{"compound": "rhombohedral Ni2PtSi4", "space_group": "R-3m", "method": "MACE-MPA-0 (machine-learned potential)", "volume [Å³ per atom]": 14}
{"compound": "tetragonal ordered AlAs0.8Sb0.2", "space_group": "I-4m2", "method": "PET-MAD-S 1.6 (machine-learned potential)", "volume [Å³ per atom]": 24}
{"compound": "tetragonal GaN6Sc2Y3", "space_group": "P4/mmm", "method": "HSE", "volume [Å³ per atom]": 13}
{"compound": "tetragonal LiMg2NTe", "space_group": "P4/mmm", "method": "PET-OMAD-S (machine-learned potential)", "volume [Å³ per atom]": 16}
{"compound": "monoclinic I2KO6Rb", "space_group": "Pm", "method": "HSE", "volume [Å³ per atom]": 19}
{"compound": "MoNiAl2", "space_group": "Fm-3m", "system": "+3% biaxial strain in the (001) plane", "method": "HSE03", "volume [Å³ per atom]": 14}
{"compound": "cubic AlCs2F6Na", "space_group": "Fm-3m", "measured": "AlCs2F6Na (R-3m): volume 16.46 Å³/atom (diffraction)", "method": "PET-OMat-S (machine-learned potential)", "volume [Å³ per atom]": 17}
{"compound": "monoclinic CoTe5", "space_group": "P2/m", "system": "P = 3 GPa", "method": "BEEF-vdW", "volume [Å³ per atom]": 28}